At the DFT (LDA) level, Nb<sub>4</sub>VN<sub>5</sub> (#187) shows an average volume per atom of 10.1 Å^3/atom.
At the r2SCAN+rVV10 level, PbZnP<sub>2</sub> (#122) ((001)-plane biaxial strain: +3%) shows an energy difference ΔE with respect to the unstrained lattice of 12.12 meV/atom and an average in-plane stress (σ<sub>xx</sub> + σ<sub>yy</sub>)/2 (tensile > 0) of 2.636 GPa.
According to DFT-PBEsol, AlGaCu<sub>2</sub>Te<sub>4</sub> (#82) has an average volume per atom of 26.8 Å^3/atom.
According to WC, δ-SnAu (#194) has a DOS within ~0.2 eV of E<sub>F</sub> of 0.329 states/eV per atom and a mean Fermi speed of 11.47 10⁵ m/s.
At the TASK level, TaSiP (P4/nmm) (on the lattice of TaSiAs) shows a DOS within ~0.2 eV of E<sub>F</sub> of 0.213 states/eV per atom.
At the DFT (r2SCAN) level, AlGaBaS<sub>4</sub> (#125) shows a calculated lowest direct band-gap energy E<sub>dir</sub> of 3.510 eV.
At the PET-OMAD-S (machine-learned potential) level, Ir<sub>2</sub>Zr<sub>2</sub>Ca (#69) shows a highest Γ-point phonon frequency of the simulation cell of 270.0 cm-1.
At the DFT (r2SCAN) level, A15 IrCr<sub>3</sub> shows an a of 4.611 Å, a crystal density of 11.79 g/cc and a mean NN distance of 2.374 Å. Experimentally, it has a = 4.681 Å (298 K, powder X-ray diffractometry).